{"compound": "(110) zinc blende HgS surface", "system": "d_slab = 22.9 Å", "method": "LAK", "theoretical Eg (direct) [eV]": 0.486, "observed": "HgS (F-43m): optical gap 0.54 eV (film, absorption edge from transmission and reflection)"}
{"compound": "ordered In0.5Ga0.25Al0.25Sb0.5As0.5", "space_group": "Pmm2", "method": "PBEsol", "density [g/cm3]": 5.244, "average nearest-neighbor distance [Å]": 2.580, "lattice parameter along the a axis [Å]": 4.298, "b lattice parameter [Å]": 8.684, "cell parameter along the c axis [Å]": 6.105, "average nearest-neighbor distance around Sb (CN = 4) [Å]": 2.711}
{"compound": "BiSb3Te6", "system": "neutral Va_Te (site 5 of 6) in a sheet, supercell size: 20 atoms", "method": "LDA", "remark": "doubtful", "electron affinity χ [eV]": 4.57}
{"compound": "NiWO4", "space_group": "P2/c", "system": "(001) surface, 7.4 Å film", "method": "SevenNet-l3i5 (machine-learned potential)", "surface energy σ [J m⁻²]": 1.16}
{"compound": "TiNbSi4", "space_group": "P21/m", "method": "LDA", "DOS near EF (about ±0.4 eV) [states/eV per atom]": 0.414}
{"compound": "B3P2N", "space_group": "Cmc21", "system": "O_P, 1 in every 16 substituted", "method": "PBE", "total spin magnetic moment of the cell [μB]": 0.999, "highest spin magnetic moment among all atomic sites [μB]": 0.263}
{"compound": "HgInGaTe4", "space_group": "I-4", "system": "Cd substituting for In, 1 in 5", "method": "LDA", "remark": "doubtful: it includes the strain energy of another functional's geometry", "substitutional energy [eV]": 0.56}
{"compound": "Sb3AsTa4O16", "space_group": "P2", "method": "PBE", "ΔHf [eV per atom]": -2.19}
{"compound": "Li6Ta2NbO6", "space_group": "P-31m", "method": "PBEsol", "remark": "doubtful: the cell and its end members may not have kept one structure", "mixing energy relative to Li2TaO2 and Li2NbO2 in the P-3m1 structure [meV atom⁻¹]": -1.135}
{"compound": "(0001) Li2MnO2 surface", "space_group": "P-3m1", "system": "d_slab = 20.9 Å", "method": "PW91", "highest spin magnetic moment among all atomic sites [μB]": 4.520}
{"compound": "In2AlGaP3As", "space_group": "Cm", "method": "PBE+D3(BJ)-ATM", "cell volume per atom [A^3/atom]": 23.5}
{"compound": "In2Ga4P3Sb3", "space_group": "Pmm2", "system": "Zn_Ga (next to 4 Sb), 1 in every 8 substituted", "method": "WC", "remark": "doubtful: it includes the strain energy of another functional's geometry", "substitutional energy [eV]": 0.38}
{"compound": "Cd10SeSTe8", "space_group": "Cm", "method": "PET-MAD-S 1.6 (machine-learned potential)", "S-wave velocity of the polycrystalline material [km/s]": 1.506, "elastic-constant Debye temperature TD [K]": 156.5}
{"compound": "BiSb5Se3Te6", "space_group": "Cm", "method": "HSE06", "theoretical largest energy gap near the Fermi level [eV]": 0.427, "theoretical HOMO-LUMO gap [eV]": 0.427}
{"compound": "(11-20) ordered Mg0.5Zn0.5S0.75Se0.25 surface", "space_group": "P3m1", "system": "d_slab = 3.9 Å", "method": "optB88-vdW", "remark": "doubtful: it includes the strain energy of another functional's geometry", "surface energy σ [J m⁻²]": 0.59}
{"compound": "chalcopyrite ZnSnAs2", "space_group": "I-42d", "method": "r2SCAN", "cell volume per atom [A^3/atom]": 25.3, "observed": "volume 25.04 Å³/atom (diffraction)"}